HSE06 gives NaBiPd2F8 in No. 97 a theoretical band-gap energy of 3.2 eV.
r²SCAN+rVV10 gives LiCdAlF6 in No. 148 a theoretical band-gap energy of 5.7 eV.
r2SCAN gives Rb3(OH)3·2H2O in No. 6 a theoretical band-gap energy of 4.3 eV.
r2SCAN predicts that Na5NiO2(CO3) in No. 25 has a theoretical band-gap energy of 1.1 eV.
HSE06 gives Ba2SrY4O9 in R32 a theoretical band-gap energy of 5.3 eV.
HSE06 gives CuPd2F6 in No. 14 a theoretical band-gap energy of 3.2 eV.
r2SCAN predicts that FePd2Cu2Be5 in No. 123 has a theoretical band-gap energy of 0.0 eV.
HSE06 predicts that CuFe4S4 in Pmm2 has a theoretical band-gap energy of 0.5 eV.
r²SCAN+rVV10 predicts that Ce3Au3Sb4 in I-43d has a theoretical band-gap energy of 0.3 eV. As measured, it has a band gap of 0.07 eV (polycrystal, optical reflectivity).
HSE06 predicts that Li2BaGe in No. 59 has a theoretical band-gap energy of 0.0 eV.
GW (G0W0@r²SCAN) predicts that Ac3SnSe3 in No. 5 (start: r²SCAN) has a theoretical band-gap energy of 0.6 eV.
HSE06 gives K2PdBr5 in No. 12 a theoretical band-gap energy of 0.9 eV.
HSE06 gives EuCuTeF in No. 129 a theoretical band-gap energy of 2.2 eV.
HSE06 gives PdSi2Se5 in No. 8 a theoretical band-gap energy of 1.7 eV.
HSEsol gives CsK2Bi in Fm-3m a theoretical band-gap energy of 1.0 eV.
HSE06 gives HgF2 in No. 164 a theoretical band-gap energy of 2.5 eV.